{"compound": "GaAl4P2Sb3", "space_group": "Cm", "system": "Ge on the Sb site (next to 2 Al and 2 Ga), 1 in every 9 substituted", "method": "TASK", "calculated width of the largest electronic gap close to E_F [eV]": 1.496, "calculated energy separation between the highest filled and lowest empty states [eV]": 0.000}
{"compound": "magnesium sulfide", "space_group": "Pmmn", "method": "HSE06 hybrid DFT", "calculated width of the largest electronic gap close to E_F [eV]": 4.460, "calculated energy separation between the highest filled and lowest empty states [eV]": 4.460}
{"compound": "CsSrF3", "space_group": "R-3c", "system": "neutral Li interstitial, 30-atom cell", "method": "HSE06 hybrid DFT", "calculated width of the largest electronic gap close to E_F [eV]": 7.600, "calculated energy separation between the highest filled and lowest empty states [eV]": 0.000}
{"compound": "Cu2TeCl6", "system": "nanosheet", "method": "HSE12s", "calculated width of the largest electronic gap close to E_F [eV]": 2.794, "calculated energy separation between the highest filled and lowest empty states [eV]": 2.794}
{"compound": "Pb2GeBr6", "space_group": "P-31m", "method": "HSE06 hybrid DFT", "calculated width of the largest electronic gap close to E_F [eV]": 2.981, "calculated energy separation between the highest filled and lowest empty states [eV]": 2.981}
{"compound": "CsZn4As3", "space_group": "P4/mmm", "method": "HSE06 hybrid DFT", "calculated width of the largest electronic gap close to E_F [eV]": 0.610, "calculated energy separation between the highest filled and lowest empty states [eV]": 0.610}
{"compound": "lanthanum silver tin sulfide (La3AgSnS7)", "space_group": "P63", "system": "Br on the S site (site 3 of 3), 1 in every 28 substituted", "method": "DFT (PBEsol)", "calculated width of the largest electronic gap close to E_F [eV]": 1.697, "calculated energy separation between the highest filled and lowest empty states [eV]": 0.000}
{"compound": "barium strontium tantalum oxide (Ba3SrTa2O9)", "space_group": "P-3m1", "system": "Ge on the Ta site, 1 in every 4 substituted", "method": "HSE06 hybrid DFT", "calculated width of the largest electronic gap close to E_F [eV]": 4.414, "calculated energy separation between the highest filled and lowest empty states [eV]": 0.000, "total spin magnetic moment of the cell [Bohr magnetons]": 1, "maximum local spin moment [Bohr magnetons]": 0.262}
{"compound": "InGa7P2As6", "space_group": "P1", "system": "neutral Ga vacancy (site 5 of 7), 32-atom supercell", "method": "mTASK", "calculated width of the largest electronic gap close to E_F [eV]": 1.458, "calculated energy separation between the highest filled and lowest empty states [eV]": 0.000}
{"compound": "keatite (SiO2)", "space_group": "P43212", "system": "neutral Si vacancy (site 2 of 2), 36-atom cell", "method": "HISS", "remark": "doubtful", "calculated width of the largest electronic gap close to E_F [eV]": 4.588, "expt.": "undoped SiO2 (quartz, P3121): band gap 9.0 eV (approximate)"}
{"compound": "beta′-molybdenum(VI) oxide", "space_group": "P21/c", "system": "Sn on the Mo site (site 1 of 2), 1 in every 8 substituted", "method": "HSE06 hybrid DFT", "calculated width of the largest electronic gap close to E_F [eV]": 2.006, "calculated energy separation between the highest filled and lowest empty states [eV]": 0.000, "expt.": "undoped MoO3 (Pnma): band gap 2.8 eV (powder, diffuse reflectance)"}
{"compound": "magnesium cadmium zinc oxide (Mg2CdZn5O8)", "space_group": "P3m1", "system": "neutral native Zn interstitial, 48-atom supercell", "method": "DFT (PBEsol)", "calculated width of the largest electronic gap close to E_F [eV]": 0.231, "calculated energy separation between the highest filled and lowest empty states [eV]": 0.231}